Calculations on a Bi atom occupying a W lattice site in wolframite-type MgWO4 [P2/c] (1/8 substitution) with DFT-HSE06 yield a calculated widest gap near the Fermi level of 3.003 eV, a calculated gap between filled and empty levels of 0.360 eV, a net spin moment of the cell of 1 μB and a largest spin moment on one atom of 0.410 μB. Experimentally, undoped MgWO4 (wolframite, monoclinic, P2/c) has a band gap of 4.06 eV.